According to PET-MAD-S 1.6 (machine-learned potential), InN [F-43m] has an atomic volume of 15.6 Å³ per atom. Experimentally, InN (P63mc) has a volume of 15.39 Å³/atom (diffraction).

At the LDA level, the (11-20) surface of Zr2N2S [P63/mmc] (5.4 Å film) shows a mean nearest-neighbour distance of 2.144 Å, a geometric slab thickness excluding atomic radii of 6.037 Å and a shortest nearest-neighbor distance of 2.030 Å.